formula, symmetry, case, functional, remark, result, observed
N₂Se₂Sr₅, C2/m, 6 GPa, DFT (PBEsol), -, volume 23.1 Å³/atom, -
Hg3Zn5S6Te2, P3m1, -0.5% uniaxial strain along [0001], DFT-LDA, -, theoretical band gap 0.00 eV, -
Mn4NiIr3, I4/mmm, -, DFT (PBEsol), -, bulk modulus 213 GPa, -
Ta2Ag9Ni, P4/mmm, on the lattice of Ta2Pt9Ni, hybrid DFT (HSE06), -, theoretical band gap 0.00 eV, -
Cs2BaCd2S4, C2/m, -, hybrid DFT (HSE06), -, electron effective mass 0.31 m_e, -
CoNiZnZr, F222, -, PET-OMat-S (machine-learned potential), doubtful: it relaxed to a cell whose proportions differ from the given one's by over 8%, volume 14.0 Å³/atom, -
Cl₁₆Ge₃Sn₃, P1, +1.5% uniaxial strain parallel to [100], rVV10, -, "hole mass (harmonic mean over directions) 1.449 m_e; energy relative to the unstrained cell 0.552 meV/atom; uniaxial stress, positive in tension 0.413 GPa", -
F₈K₂LuY, P4/mmm, -, BEEF-vdW, doubtful: it includes the strain energy of another functional's geometry, formation energy -3.77 eV/atom, -
GeInMn₂, P4/mmm, -, DFT (PBEsol), -, density of states within about 0.2 eV of the Fermi level 0.601 states/eV per atom; mean Fermi velocity 3.062 10⁵ m/s; spin polarisation near the Fermi level -18.43 %; largest spin moment on one atom 1.950 μB, -
O₃Sb₂, P2₁/m, -, vdW-DF2, doubtful, hole mass (harmonic mean over directions) 1.391 m_e, -
N₂NiOSr₃, P4/mmm, (001) in-plane biaxial strain of +1.5%, DFT (PBEsol), -, magnetic moment 0.00 μB/atom, -
GeOPt, Pca2₁, -, mBJ, -, hole mass (harmonic mean over directions) 1.494 m_e, -
C18H10F3NO6S4, P-1, at 1 GPa, r2SCAN+D3(BJ), doubtful: the cell isn't fully relaxed, volume 10.8 Å³/atom, "C18H10F3NO6S4 (P-1) at ambient pressure: volume = 11.74 Å³/atom (300 K, diffraction)"
As₂La₄SbTe, P2/m, -, DFT (PBEsol), -, density of states within about 0.2 eV of the Fermi level 0.320 states/eV per atom; shear modulus (Hill average) 36.75 GPa; Young's modulus (Hill average) 92.98 GPa; Poisson's ratio (Hill average) 0.265; longitudinal speed of sound in a polycrystal 4.220 km/s; transverse speed of sound in a polycrystal 2.386 km/s, -
C₂₂H₁₂S₄, P1̄, 1 GPa, RS-DDH, -, theoretical band gap 2.77 eV, -
Ni₃Sn₄, P3̄m1, lattice parameters set to Ge₃Sn₄ values, BEEF-vdW, "doubtful: the average over energy may be far from the value at the Fermi level itself, and can even change the other way", density of states within about 0.2 eV of the Fermi level 0.633 states/eV per atom, -
B₄Co₃Fe₄Pd, Amm2, -, DFT (r2SCAN), -, density 8.115 g/cm³; mean distance to the nearest neighbour 2.081 Å; lattice constant a 7.177 Å; lattice constant b 4.277 Å; lattice constant c 7.332 Å; mean distance from the Pd site to its 15 nearest neighbours 2.556 Å, -
CoCu₂Sn, F4̄3m, -, SevenNet-0 (machine-learned potential), -, lowest optical phonon at the zone centre (negative if imaginary) 110.5 cm⁻¹, -
CaO₄Sb₂, I4/mmm, -, hybrid DFT (HSE06), -, electron effective mass 0.30 m_e, -
ZnGa2Se4, Fd-3m, "-4.5% uniaxial strain along [110], other dimensions held", N12, -, theoretical smallest direct gap 0.716 eV, "unstrained ZnGa2Se4 (defective stannite, I-42m): band gap = 2.32 eV (single crystal, 298 K, optical absorption)"
Fe2MnPd, Fm-3m, -, DFT (PBEsol), -, density of states within about 0.2 eV of the Fermi level 1.445 states/eV per atom; mean Fermi velocity 1.816 10⁵ m/s; spin polarisation near the Fermi level -5.00 %; shear modulus (Hill average) 63.55 GPa; Young's modulus (Hill average) 167.4 GPa; elastic constant C11 202.7 GPa, -
Li₂MoSe₄, Fd3̄m, -, GW (G0W0 from HSE06), -, theoretical smallest direct gap 1.434 eV, -
C10H24As2O4, C2/m, -, r2SCAN+D3(BJ), -, theoretical band gap 3.38 eV, -
C6H6IP, P21/m, -, rVV10, -, volume 13.1 Å³/atom, -